Q: What does r2SCAN+rVV10 give for BeAu$_{2}$O$_{4}$ (Fddd, No. 70)?
A: The formation energy is -0.81 eV atom⁻¹.

Q: What does DFT (r2SCAN) give for SrRhGe3 (Cmmm)?
A: The formation energy is -0.52 eV atom⁻¹.

Task: estimate the DFT (r2SCAN) result for the SrPd$_{2}$As$_{2}$(112) surface (P4/nmm, No. 129).
Answer: vacuum work function 3.97 eV

Task: estimate the DFT (r2SCAN) result for Ti$_{3}$B$_{20}$O$_{6}$N$_{20}$ (P1, No. 1).
Answer: V/N 9.9 A^3/atom

Q: What does DFT (r2SCAN) give for Pt$_{2}$AgSi (Pnma, No. 62) (without spin polarization)?
A: The rigidity modulus is 20.6 GPa and the E is 59.4 GPa.

Task: estimate the r2SCAN+rVV10 result for LaDyO$_{2}$Cl$_{2}$ (P4mm, No. 99).
Answer: mass per unit volume 6.25 g/cm³ and E$_{compound}$ − E$_{competing}$ phases 25 meV per atom

Q: What does DFT (r2SCAN) give for gallium triiodide (Cmc2$_{1}$, No. 36)?
A: The formation energy is -0.56 eV atom⁻¹.
Measurements on GaI3 (orthorhombic) find a formation enthalpy of -0.619 eV/atom.

Task: estimate the PBEsol ΔSCF, scaled to measurement result for Sr3LuInO6 (R-3c).
Answer: estimated lowest 4f→5d absorption energy of Ce³⁺ 2.57 eV

Task: estimate the r2SCAN+U result for LuBi$_{3}$O$_{6}$ (C222, No. 21).
Answer: mass per unit volume 8.93 g/cm³ and E$_{compound}$ − E$_{competing}$ phases 134 meV per atom

Task: estimate the DFT (r2SCAN) result for CuAlCr$_{4}$Te$_{8}$ (F$\bar{4}$3m, No. 216).
Answer: formation energy -0.45 eV atom⁻¹

Task: estimate the DFT (r2SCAN) result for ordered In$_{1.5}$Al$_{0.5}$S$_{3}$ (R3, No. 146).
Answer: mass per unit volume 4.47 g/cm³ and cohesive energy 3.70 eV atom⁻¹

Task: estimate the DFT (r2SCAN) result for BeCN$_{2}$ (P$\bar{3}$c1, No. 165).
Answer: rigidity modulus 78 GPa and E 194 GPa

Task: estimate the r2SCAN+rVV10 result for LaCuTe$_{2}$ (Pnma, No. 62).
Answer: rigidity modulus 20 GPa and E 54 GPa

Q: What does DFT (r2SCAN) give for Y2NiSi3 (C2221)?
A: The mean formation energy of a set of vacancies is 2.22 eV.

Q: What does DFT (r2SCAN) give for LaBe3H9 (C2221)?
A: The mass per unit volume is 2.10 g/cm³, the E$_{compound}$ − E$_{competing}$ phases is 67 meV per atom and the cohesive energy is 3.01 eV atom⁻¹.

Q: What does rev-vdW-DF2 give for SbTe (P$\bar{3}$m1, No. 164)?
A: The V/N is 32.4 A^3/atom.

Task: estimate the DFT (r2SCAN) result for the SrCu$_{2}$GeSe$_{4}$(001) surface (I$\bar{4}$2m, No. 121).
Answer: IP 5.14 eV

Task: estimate the hybrid DFT (HSE06) result for MoZn$_{4}$In$_{7}$Sn$_{4}$Sb$_{16}$ (P$\bar{4}$, No. 81).
Answer: calculated VBM–CBM gap 0.00 eV

Q: What does DFT (r2SCAN) give for DyAlO3 (Pnma)?
A: The formation energy is -3.67 eV atom⁻¹.
In the lab, it shows a formation enthalpy of -1794.6 kJ/mol (perovskite, 298 K).

Task: estimate the DFT (r2SCAN) result for HfRh$_{3}$B (Pm$\bar{3}$m, No. 221).
Answer: net magnetic moment μ 0.00 μ_B/atom

Task: estimate the r2SCAN+D4 result for silicon disulfide (P2$_{1}$/c, No. 14).
Answer: formation energy -0.75 eV atom⁻¹
When SiS2 (Ibam) is measured, the formation enthalpy is -250.6 kJ/mol, or -0.8658 eV/atom (298 K).

Q: What does DFT (r2SCAN) give for SiB$_{2}$N$_{3}$ (P$\bar{6}$, No. 174)?
A: The V/N is 10.4 A^3/atom.

Q: What does BEEF-vdW, on RPBE's structures give for the alpha-CoSn$_{3}$(100) surface?
A: The adsorption energy ΔE_H calculated with the BEEF-vdW functional is 0.38 eV, the adsorption energy ΔE_S calculated with the BEEF-vdW functional is -0.36 eV and the hydrogen adsorption energy minus sulfur adsorption energy with the BEEF-vdW functional is 0.74 eV.

Task: estimate the hybrid DFT (HSE06) result for ZnSnN2 (Pmc21).
Answer: calculated VBM–CBM gap 1.30 eV